Calculated properties

## C₇H₁₀O₅ (P2₁, #4), 1.5 GPa
LDA results
calculated min. direct gap: 4.181 eV

## Pd2Cu3Au3 (P2/m)
PBEsol results
V/N: 14 Å³ per atom

## CScTeY (P6₃mc, #186)
OFR2 results
formation energy: -1.0 eV/atom

## ZrTiO4 (R-3m)
r2SCANh results
calculated E_gap: 2.8 eV
observed: ZrTiO4 (alloy, Pbcn): band gap 3.65 eV (diffuse reflectance at room temperature)

## InO₃Ru (Pnma, #62)
HSE06 results
maximum atom-resolved spin moment: 0.843 μ_B

## Cu3Ti-type Cu₃Sn
r2SCAN results
mass per unit volume: 9.153 g/cc
average nearest-neighbor distance ⟨dNN⟩: 2.609 Å
unit cell dimension a: 4.280 Å
lattice constant b: 5.477 Å
unit cell dimension c: 4.788 Å
Sn-site bond length averaged over the 12 nearest neighbours: 2.733 Å
observed: density 8.9 g/cm³ (orthorhombic Cu3Ti type), a = 4.32, b = 5.49, c = 4.74 Å (diffraction, on the paper's own axes)

## C₇H₄F₂Se (P2₁/m, #11), 1 GPa
r2SCAN+D4 results
hole eff. mass (directional harmonic avg.): 0.690 m0

## CrPt₅ (P4/mmm, #123), +0.5% biaxial strain parallel to (001)
PBEsol results
DOS near EF (about ±0.2 eV): 1.258 states/eV per atom
spin polarization ratio near the Fermi energy: 5.18 %
maximum atom-resolved spin moment: 0.479 μ_B
magnetocrystalline anisotropy per atom (positive favours an easy axis over an easy plane): 0.003 meV per atom
MCA energy density (+ easy axis, − easy plane): 0.032 MJ/m³
μ_orb of the most magnetic element: 0.012 μ_B